First-principles data

[DFT-r2SCAN] Th-Co compound ThCo (I4₁/amd): mean atomic volume = 20.4 Å^3/atom; vs expt.: ThCo (Cmcm): volume 21.16 Å³/atom (diffraction)
[DFT-r2SCAN] ZrNbN₂ (zirconium niobium nitride) (R3̄m): mean atomic volume = 11.4 Å^3/atom
[r²SCAN+rVV10] HgCd₂BeTe₄ (mercury cadmium beryllium telluride) (Pmn2₁): mean atomic volume = 31.0 Å^3/atom
[DFT-r2SCAN] MgBe₂H₆ (magnesium beryllium hydride) (C2/c): mean atomic volume = 8.7 Å^3/atom
[HSE06+D3] Zr₃Sb₂S₈ (R3̄m): mean atomic volume = 22.8 Å^3/atom
[r²SCAN+rVV10] Bi₂SiS₅ (P2₁/c): mean atomic volume = 26.4 Å^3/atom
[DFT-r2SCAN] BaCr₂Te₄ (barium chromium telluride) (Pnma): mean atomic volume = 28.9 Å^3/atom
[DFT-HSE06] NaCaBiO₄ (sodium calcium bismuth oxide) (Imma): mean atomic volume = 15.6 Å^3/atom
[DFT-r2SCAN] CaBi₂ZrS₆ (calcium bismuth zirconium sulfide) (C2): mean atomic volume = 26.7 Å^3/atom
[r²SCAN+rVV10] Ge₂MoS₇ (P2₁/m): mean atomic volume = 19.7 Å^3/atom
[DFT-PBEsol] manganese phosphide (MnP) (Pnma): mean atomic volume = 11.1 Å^3/atom; vs expt.: volume 12.34 Å³/atom (diffraction)
[r²SCAN+rVV10] Hf₃S₅ (hafnium sulfide) (C2/m): mean atomic volume = 20.5 Å^3/atom
[DFT-r2SCAN] Ti₁₂W₁₆C₁₉ (titanium tungsten carbide) (R3m): mean atomic volume = 11.4 Å^3/atom
[DFT-r2SCAN] ZnZrN (zinc zirconium nitride) (P3): mean atomic volume = 13.1 Å^3/atom
[DFT-r2SCAN] MgSnP₂ (magnesium tin phosphide) (P2₁/c): mean atomic volume = 27.3 Å^3/atom
[DFT-PBEsol] Ti₅Co₂NiC₅ (titanium cobalt nickel carbide) (Pmma): mean atomic volume = 10.2 Å^3/atom
[DFT-r2SCAN] Mn₃OsB (manganese osmium boride) (P4mm): mean atomic volume = 12.0 Å^3/atom
[r²SCAN+rVV10] Ti₂CN₄ (P1̄): mean atomic volume = 12.4 Å^3/atom
[DFT-r2SCAN] Ni₂Mn₂SbAs (I4̄2d): mean atomic volume = 15.9 Å^3/atom
[DFT-r2SCAN] CrGa₄Ge (chromium gallium germanide) (C2/m): mean atomic volume = 18.4 Å^3/atom
[DFT-r2SCAN] Ba2MnAlN3 (P-1): mean atomic volume = 17.0 Å^3/atom
[r²SCAN+rVV10] Bi₄O₅S (P1̄): mean atomic volume = 17.4 Å^3/atom
[r²SCAN+rVV10] Mn₄AgAsTe₃ (Pmm2): mean atomic volume = 25.8 Å^3/atom
[r²SCAN+rVV10] ZnNi₃S₄ (zinc nickel sulfide) (Cmc2₁): mean atomic volume = 15.2 Å^3/atom
[DFT-r2SCAN] Ti₇Ge (titanium germanide) (Pma2): mean atomic volume = 16.9 Å^3/atom
[DFT-r2SCAN] CuW₂O₆ (copper tungsten oxide) (P2₁/c): mean atomic volume = 13.1 Å^3/atom
[r²SCAN+rVV10] BiMoS₃ (bismuth molybdenum sulfide) (P2₁): mean atomic volume = 21.6 Å^3/atom
[r²SCAN+rVV10] silver astatide (AgAt) (F4̄3m): mean atomic volume = 37.5 Å^3/atom
[DFT-r2SCAN] CuWO₃ (copper tungsten oxide) (P4mm): mean atomic volume = 13.5 Å^3/atom
[DFT-r2SCAN] Sr₂CoSe₄ (strontium cobalt selenide) (P2₁/c): mean atomic volume = 25.9 Å^3/atom
[DFT-r2SCAN] Zr₃BN₅ (Pmmm): mean atomic volume = 14.4 Å^3/atom
[r²SCAN+rVV10] Ti₂CuSbO₆ (R3): mean atomic volume = 11.2 Å^3/atom